Q: What does DFT-r2SCAN give for RbPbCl$_{3}$ (rubidium lead trichloride) (space group R$\bar{3}$)?
A: The V/N is 36.4 A^3/atom.

Task: estimate the DFT-PBEsol result for Hf3Ti5C4S2O2 (space group Pm).
Answer: V/N 12.0 A^3/atom

Task: estimate the PET-MAD-S 1.6 (machine-learned potential) result for Ga$_{2}$ZnAg (space group Cmcm).
Answer: V/N 17.9 A^3/atom

Task: estimate the DFT-r2SCAN result for YAl5As5Se (space group P1).
Answer: V/N 19.6 A^3/atom

Q: What does DFT-PBEsol give for Ni3AgCuAl3 (space group Pmm2)?
A: The V/N is 12.7 A^3/atom.

As measured, C7H5Br2NO2 (P-1) has a volume of 12.35 Å³/atom (293 K, diffraction).
Q: What does HSE06+D3(BJ) give for C$_{7}$H$_{5}$Br$_{2}$NO$_{2}$ (space group P$\bar{1}$)?
A: The V/N is 12.3 A^3/atom.

Q: What does DFT-r2SCAN give for Al$_{2}$B$_{3}$As$_{3}$Sb$_{2}$ (space group Imm2)?
A: The V/N is 19.2 A^3/atom.

Q: What does OFR2 give for SnPd$_{4}$Sb (space group P4mm)?
A: The V/N is 17.5 A^3/atom.

Task: estimate the DFT-r2SCAN result for InFeRuV (space group F$\bar{4}$3m) (remark: doubtful: a missing or small moment may come from starting with too little spin, or none).
Answer: V/N 14.0 A^3/atom

Q: What does DFT-r2SCAN give for PdFe$_{7}$ (space group I4/mmm)?
A: The V/N is 12.3 A^3/atom.

Q: What does PET-MAD-S 1.6 (machine-learned potential) give for SnNiIrZr (space group R3m)?
A: The V/N is 16.7 A^3/atom.

Task: estimate the MACE-MPA-0 (machine-learned potential) result for In4O3 (space group I4/mmm).
Answer: V/N 17.3 A^3/atom

Task: estimate the DFT-PBEsol result for FeAg2Cu3Sn6 (space group P3m1).
Answer: V/N 19.4 A^3/atom

Task: estimate the r2SCAN+D3(BJ) result for C20H10N4S2 (space group P-1) (at 3 GPa).
Answer: V/N 9.6 A^3/atom

Q: What does DFT-r2SCAN give for Hf5TiRh8In2 (space group P2/m)?
A: The V/N is 16.8 A^3/atom.

Experiment gives TaSiAs (P4/nmm) a volume of 16.03 Å³/atom (diffraction).
Q: What does DFT-HSE06 give for TaSiAs (space group P3$_{1}$12)?
A: The V/N is 15.4 A^3/atom.